* monoclinic InAlO3 (C2/m, no. 12): GGA-PBE (remark: doubtful: it includes the strain energy of another functional's geometry) formation energy -2.27 eV per atom
* tetragonal RuNi6Al7 (P4/mmm, no. 123): GGA-PBEsol (remark: doubtful: it includes the strain energy of another functional's geometry) formation energy -0.66 eV per atom
* AlIn2P2As (Cm): PBE+D3(BJ) (remark: doubtful: it includes the strain energy of another functional's geometry) formation energy -0.28 eV per atom
* BaSrCa2F8 (P2/m): SevenNet-0+D3(BJ) (machine-learned potential) formation energy -3.93 eV per atom
* monoclinic In5GaAl2As8 (Pm, no. 6): GGA-PBEsol formation energy -0.25 eV per atom
* In2SeS (R3m), sheet, 1 layer: DFT-LDA (remark: doubtful: it includes the strain energy of another functional's geometry) formation energy -0.51 eV per atom
* B27 TiSi: GGA-PBE formation energy -0.77 eV per atom; vs experiment: formation enthalpy = -39.2 kcal/mol (298 K)
* cubic AlH3 (Fd-3m, no. 227): AM05 formation energy 0.00 eV per atom; vs experiment: formation enthalpy = -8.001 kJ/mol (powder, DSC)
* cubic FeRu3 (Pm-3m, no. 221): PET-OMat-S (machine-learned potential) formation energy 0.16 eV per atom
* Janus PtSSe (P3m1), sheet, 1 layer: PET-OMat-S (machine-learned potential) (remark: doubtful: it includes the strain energy of another functional's geometry) formation energy -0.37 eV per atom
* orthorhombic PbSe (Cmcm, no. 63), 2D form, layer count 1: rev-vdW-DF2 formation energy -0.40 eV per atom
* KNaAu4 (P63mc): GGA-PBE formation energy -0.32 eV per atom
* NbC (F-43m): SCAN (remark: doubtful: it includes the strain energy of another functional's geometry) formation energy -0.13 eV per atom; vs experiment: NbC (Fm-3m): formation enthalpy = -138 kJ/mol (298 K)
* monoclinic GeSnO4 (C2, no. 5): SevenNet-0 (machine-learned potential) formation energy -1.49 eV per atom
* orthorhombic RhPtPb4 (Cmme, no. 67): PET-OMAD-S (machine-learned potential) formation energy -0.10 eV per atom
* tetragonal BaH2GeO4 (I-42d, no. 122): GGA-PBEsol formation energy -1.95 eV per atom
* monoclinic InGaAl4N6 (Cm, no. 8): DFT-LDA (remark: doubtful: it includes the strain energy of another functional's geometry) formation energy -1.27 eV per atom
* monoclinic Li8SrCaB4O12 (P2/m, no. 10): revPBE+D3(BJ) (remark: doubtful: it includes the strain energy of another functional's geometry) formation energy -2.48 eV per atom
* orthorhombic Ga2Al3P2As3 (Imm2, no. 44): GGA-PBE formation energy -0.48 eV per atom
* orthorhombic PtNi2 (Immm, no. 71): GGA-PBEsol formation energy -0.06 eV per atom
* NaLiSb2Se4 (Cm): DFT-LDA (remark: doubtful: it includes the strain energy of another functional's geometry) formation energy -0.65 eV per atom
* rhombohedral InGa4Sb5 (R3m, no. 160): GGA-PBE (remark: doubtful: it includes the strain energy of another functional's geometry) formation energy -0.13 eV per atom
* trigonal AlIn7Te2Se3S3 (P3m1, no. 156): PBE+D3(BJ) formation energy -0.45 eV per atom
* chalcopyrite CdSiAs2: GGA-PBEsol formation energy -0.10 eV per atom; vs experiment: formation enthalpy = -74.5 kJ/mol